{"formula": "lithium europium chloride (LiEuCl₃)", "sg": "Cmcm, no. 63", "xc": "DFT-r2SCAN", "V/N [Å³/atom]": 22}
{"formula": "strontium zinc fluoride (SrZnF₄)", "sg": "I4₁/a, no. 88", "xc": "r2SCAN+rVV10", "V/N [Å³/atom]": 14, "experiment": "volume = 14.42 Å³/atom (diffraction)"}
{"formula": "cerium thorium nitride (CeThN₃)", "sg": "C2/m, no. 12", "xc": "DFT-r2SCAN", "V/N [Å³/atom]": 16}
{"formula": "manganese bromide (MnBr₂)", "sg": "R3̄m, no. 166", "xc": "r2SCAN+rVV10", "V/N [Å³/atom]": 27}
{"formula": "lithium iron oxide (Li₅Fe₄O₉)", "sg": "C2/m, no. 12", "xc": "r2SCAN+U", "V/N [Å³/atom]": 9}
{"formula": "PbTcI2Cl4", "sg": "P-1", "xc": "r2SCAN+rVV10", "V/N [Å³/atom]": 30}
{"formula": "manganese ruthenium arsenide (MnRuAs)", "sg": "P4/nmm, no. 129", "xc": "DFT-r2SCAN", "V/N [Å³/atom]": 16, "experiment": "MnRuAs (P-62m): volume = 14.76 Å³/atom (diffraction)"}
{"formula": "potassium dysprosium oxide (KDyO₂)", "sg": "R3̄m, no. 166", "xc": "DFT-HSE06", "V/N [Å³/atom]": 16}
{"formula": "zirconium cobalt antimonide (Zr₂CoSb₂)", "sg": "Pn3̄m, no. 224", "xc": "DFT-r2SCAN", "V/N [Å³/atom]": 22}
{"formula": "delafossite RhAgO₂", "xc": "DFT-r2SCAN", "V/N [Å³/atom]": 13}
{"formula": "lutetium nickel tantalum oxide (Lu₃Ni₂TaO₉)", "sg": "P2₁/c, no. 14", "xc": "r2SCAN+U", "V/N [Å³/atom]": 11}
{"formula": "CsCrSe2", "sg": "Fd-3m", "xc": "DFT-PBE", "V/N [Å³/atom]": 27}